How well do first-principles methods describe C12H14Ru (P212121)?

### Volume
| source | value | notes |
|---|---|---|
| r2SCAN+D3(BJ) | 8.391 Å³/atom | calculated |
| PET-OMAD-S+D3(BJ) (machine-learned potential) | 7.878 Å³/atom | calculated |
| HSE06+D3(BJ) | 8.507 Å³/atom | calculated |
| rVV10 | 8.403 Å³/atom | calculated |
| expt. | 8.68 Å³/atom | 100 K, diffraction |